Computed values

InAlN2 (R-3m), at 6 GPa by PBEsol -> calculated band gap 2.13 eV [measured: Al0.5In0.5N (alloy, wurtzite, P63mc): optical gap = 2.56 eV (film, sputtered on sapphire, degenerate n-type 10^20-10^21 cm-3, Burstein-Moss shifted)]
BaHfAs2O8 (C2/m), at 8 GPa by HSEsol -> calculated band gap 5.89 eV
10H-SiC (P3m1, #156) by LDA -> calculated band gap 2.04 eV [measured: SiC (α (mainly 6H), P63mc): band gap = 2.86 eV (298 K)]
InGaSTe (P-3m1, #164), -1.5% biaxial strain in the (0001) plane by rVV10 -> calculated band gap 0.00 eV
PbMgCd2TeSSe2 (P1, #1) by evGW0@PBEsol -> calculated band gap 2.37 eV
Cs3PS3 (R3m), -1.5% uniaxial strain along [1-100] by r²SCAN+D3(BJ) -> calculated band gap 2.75 eV
Ni2CuSn (I4/mmm, #139), -1% biaxial strain in the (001) plane by r2SCAN -> calculated band gap 0.00 eV
Ca6Se3O2 (C2/m, #12) by evGW@r²SCAN -> calculated band gap 1.66 eV
ZrHfGe2O8 (Immm), at 5 GPa by PBEsol -> calculated band gap 1.56 eV
VIr2Rh (P4/mmm, #123) by optB88-vdW -> calculated band gap 0.00 eV
ZnScGaSe3Te (P1, #1), on the lattice of ZnAlGaSe3Te by HSE12 -> calculated band gap 2.50 eV
GeC (R-3m, #166), +3% biaxial strain in the (10-10) plane, other dimensions held by WC -> calculated band gap 0.20 eV
Sn2Cd4SeTe5 (P3m1, #156), on the lattice of Sn2Ge4SeTe5 by HSE06 -> calculated band gap 0.00 eV
VTi3C4 (Cmmm, #65) by PBEsol -> calculated band gap 0.00 eV
ε-InSe (P-6m2, #187), +2.4% uniaxial strain along [0001], other dimensions held by HSE06+D3 -> calculated band gap 1.37 eV [measured: unstrained InSe (P-6m2): band gap = 1.31 eV (4 K, near-band-edge photoluminescence peak)]
GeH4 (C2/c, #15), at 8 GPa by HSE06 -> calculated band gap 4.91 eV